Simulation summary

| Crystal | Symmetry | System | Method | Result | measured |
|---|---|---|---|---|---|
| CaCr₂O₉Ti₂ | Pmmn, orthorhombic | - | PBE+U | a 3.743 angstrom; unit-cell edge length b 14.33 angstrom; lattice parameter c 6.667 angstrom | - |
| GeSi₂Sn | P3m1, trigonal | -3% biaxial strain parallel to (0001) | r²SCAN | a 3.909 angstrom; lattice parameter c 13.88 angstrom; density ρ 4.474 g/cm^3; mean nearest-neighbour distance 2.433 angstrom; shortest bond length from Sn to its first coordination sphere 2.578 angstrom; longest Sn–X distance (X = first-shell neighbor) 2.728 angstrom | - |
| MoReS₄ | P-6m2, hexagonal | - | PBE+D3(BJ) | a 3.143 angstrom; lattice parameter c 11.93 angstrom; density ρ 6.673 g/cm^3; mean nearest-neighbour distance 2.398 angstrom | - |
| HfMo₂Ti | P2/m, monoclinic | 4.5 GPa | GGA-PBEsol | a 2.851 angstrom; unit-cell edge length b 4.315 angstrom; lattice parameter c 5.318 angstrom; density ρ 10.73 g/cm^3; mean nearest-neighbour distance 2.670 angstrom; shortest bond length from Hf to its first coordination sphere 2.709 angstrom | - |
| Pb₃SSnTe₃ | P4/mmm, tetragonal | +0.5% biaxial strain parallel to (001) | GGA-PBEsol | a 4.464 angstrom; lattice parameter c 12.55 angstrom; density ρ 7.670 g/cm^3; mean nearest-neighbour distance 3.059 angstrom; shortest bond length from Pb to its first coordination sphere 2.948 angstrom; longest Pb–X distance (X = first-shell neighbor) 3.327 angstrom | - |
| Sr2HfZrO6 | I4/m | - | GGA-PBEsol | a 5.725 angstrom; lattice parameter c 8.297 angstrom; density ρ 6.605 g/cm^3; mean nearest-neighbour distance 2.176 angstrom | - |
| Ag2AlGaTe4 | I-4 | - | r²SCAN | a 6.363 angstrom; lattice parameter c 12.11 angstrom; density ρ 5.571 g/cm^3; mean nearest-neighbour distance 2.674 angstrom | - |
| CdNiO₄ | Amm2, orthorhombic | 5 GPa | PBE+D3(BJ) | a 3.674 angstrom; unit-cell edge length b 3.010 angstrom; lattice parameter c 11.32 angstrom; density ρ 6.238 g/cm^3; mean nearest-neighbour distance 1.945 angstrom; shortest bond length from O to its first coordination sphere 1.888 angstrom | - |
| B₃Ga₃N₄P₂ | P-6m2, hexagonal | - | rev-vdW-DF2 | a 3.222 angstrom; lattice parameter c 20.41 angstrom; density ρ 3.254 g/cm^3; mean nearest-neighbour distance 1.860 angstrom | - |
| IrAgGa6 | P-6m2 | at 4 GPa | GGA-PBEsol | a 4.372 angstrom; lattice parameter c 7.955 angstrom; density ρ 9.060 g/cm^3; mean nearest-neighbour distance 2.558 angstrom | - |
| MnCoGa2 | I4/mmm | -2.25% uniaxial strain along [001] | GGA-PBEsol | a 3.910 angstrom; lattice parameter c 6.457 angstrom; density ρ 8.520 g/cm^3; mean nearest-neighbour distance 2.535 angstrom; shortest bond length from Co to its first coordination sphere 2.535 angstrom; longest Co–X distance (X = first-shell neighbor) 2.765 angstrom | - |
| BiCuSe₂ | Pmmn, orthorhombic | +2.4% biaxial strain parallel to (010) | PBE+D3(BJ) | a 4.039 angstrom; unit-cell edge length b 4.035 angstrom; lattice parameter c 11.52 angstrom; density ρ 7.611 g/cm^3; mean nearest-neighbour distance 2.693 angstrom; shortest bond length from Bi to its first coordination sphere 2.977 angstrom | - |
| CsCuO₂ | Cmcm, orthorhombic | +1.5% biaxial strain parallel to (001) | GGA-PBEsol | a 5.339 angstrom; unit-cell edge length b 12.17 angstrom; lattice parameter c 5.433 angstrom; density ρ 4.300 g/cm^3; mean nearest-neighbour distance 2.107 angstrom; shortest bond length from O to its first coordination sphere 1.827 angstrom | CsCuO2 (Cmcm): a = 5.22, b = 12.19, c = 5.43 Å (diffraction, on the paper's own axes) |
| Mo₂N₄WZr | P-3m1, trigonal | -0.5% biaxial strain parallel to (11-20) | GGA-PBE | a 2.897 angstrom; lattice parameter c 11.55 angstrom; density ρ 10.30 g/cm^3; mean nearest-neighbour distance 2.182 angstrom; shortest bond length from N to its first coordination sphere 2.156 angstrom; longest N–X distance (X = first-shell neighbor) 2.301 angstrom | - |
| Al₄InN₆Sc | Cm, monoclinic | -1.5% biaxial strain parallel to (001) | GGA-PBE | a 5.576 angstrom; unit-cell edge length b 9.699 angstrom; lattice parameter c 5.212 angstrom; density ρ 4.144 g/cm^3; mean nearest-neighbour distance 1.928 angstrom; shortest bond length from N to its first coordination sphere 1.883 angstrom | - |
| Al₃Ga₃In₂N₈ | Cm, monoclinic | uniaxially strained by +1% along [001] | GGA-PBE | a 21.93 angstrom; unit-cell edge length b 3.253 angstrom; lattice parameter c 5.754 angstrom; density ρ 5.289 g/cm^3; mean nearest-neighbour distance 1.950 angstrom; shortest bond length from In to its first coordination sphere 2.107 angstrom | - |
| DyNi₉P₂ | I4₁/amd, tetragonal | - | GGA-PBE | a 9.729 angstrom; lattice parameter c 6.068 angstrom | - |
| MoReSe4 | Cm | -3.6% uniaxial strain along [100] | rev-vdW-DF2 | a 12.76 angstrom; unit-cell edge length b 3.277 angstrom; lattice parameter c 5.750 angstrom; density ρ 8.350 g/cm^3; mean nearest-neighbour distance 2.519 angstrom; shortest bond length from Re to its first coordination sphere 2.497 angstrom | - |
| Ca2Hg3Ge | R-3m | +2% uniaxial strain along [11-20] | GGA-PBE | a 5.875 angstrom; lattice parameter c 15.08 angstrom; density ρ 8.220 g/cm^3; mean nearest-neighbour distance 3.105 angstrom; shortest bond length from Ge to its first coordination sphere 3.036 angstrom; longest Ge–X distance (X = first-shell neighbor) 3.041 angstrom | - |
| Al₃O₉Sc₂Y | Cmmm, orthorhombic | - | GGA-PBE | a 5.193 angstrom; unit-cell edge length b 15.64 angstrom; lattice parameter c 3.671 angstrom; density ρ 4.496 g/cm^3; mean nearest-neighbour distance 1.932 angstrom | - |
| HfMo₃N₄ | P-3m1, trigonal | -1.5% biaxial strain parallel to (0001) | r²SCAN | a 2.858 angstrom; lattice parameter c 11.54 angstrom; density ρ 10.63 g/cm^3; mean nearest-neighbour distance 2.181 angstrom; shortest bond length from Mo to its first coordination sphere 2.169 angstrom; longest Mo–X distance (X = first-shell neighbor) 2.184 angstrom | - |
| GePt₂Si | Pmn2₁, orthorhombic | uniaxially strained by -0.75% along [010] | GGA-PBEsol | a 3.645 angstrom; unit-cell edge length b 5.663 angstrom; lattice parameter c 6.006 angstrom; density ρ 13.15 g/cm^3; mean nearest-neighbour distance 2.454 angstrom; shortest bond length from Ge to its first coordination sphere 2.490 angstrom | - |
| HfZrO₄ (HZO) | Pmn2₁, orthorhombic | 20 GPa | r²SCAN | a 3.178 angstrom; unit-cell edge length b 9.451 angstrom; lattice parameter c 4.610 angstrom; density ρ 8.003 g/cm^3; mean nearest-neighbour distance 2.032 angstrom | - |
| O₆TeTl₆ | R-3, rhombohedral | - | GGA-PBE | a 9.724 angstrom; lattice parameter c 11.20 angstrom; density ρ 7.876 g/cm^3; mean nearest-neighbour distance 2.177 angstrom | - |